First-principles data

Crystal & Symmetry & Method & Remark & Enthalpy of formation [eV/atom] & measured \\
\hline
intermetallic V$_{3}$Rh$_{2}$Pt$_{3}$ & Pm, no. 6 & DFT (r2SCAN) & - & -0.51 & - \\
cadmium nickel oxide CdNi$_{3}$O$_{4}$ & Pm-3n, no. 223 & AM05 & doubtful: it includes the strain energy of another functional's geometry & -0.90 & - \\
intermetallic Co$_{5}$PtAl$_{8}$ & P2/m, no. 10 & PET-OMat-S (machine-learned potential) & - & -0.56 & - \\
B2 ScIr & Pm-3m & PET-OMAD-S (machine-learned potential) & - & -1.01 & formation enthalpy = -180 kJ/mol (give or take 0.031, by direct synthesis calorimetry) \\
ordered Al0.75Ga0.25Te0.25Se0.25S0.5 & Pm, No. 6 & DFT (LDA) & - & -0.62 & - \\
intermetallic Ba$_{2}$Ca$_{3}$Ag$_{2}$ & C2/m, no. 12 & rev-vdW-DF2 & doubtful: it relaxed to a cell whose proportions differ from the given one's by over 8% & -0.20 & - \\
intermetallic Co$_{2}$Au$_{10}$InSn$_{3}$ & Cm, no. 8 & DFT (PBEsol) & - & 0.02 & - \\
Zn$_{4}$CdSe$_{2}$Te$_{3}$ & Cm, no. 8 & DFT (r2SCAN) & - & -0.65 & - \\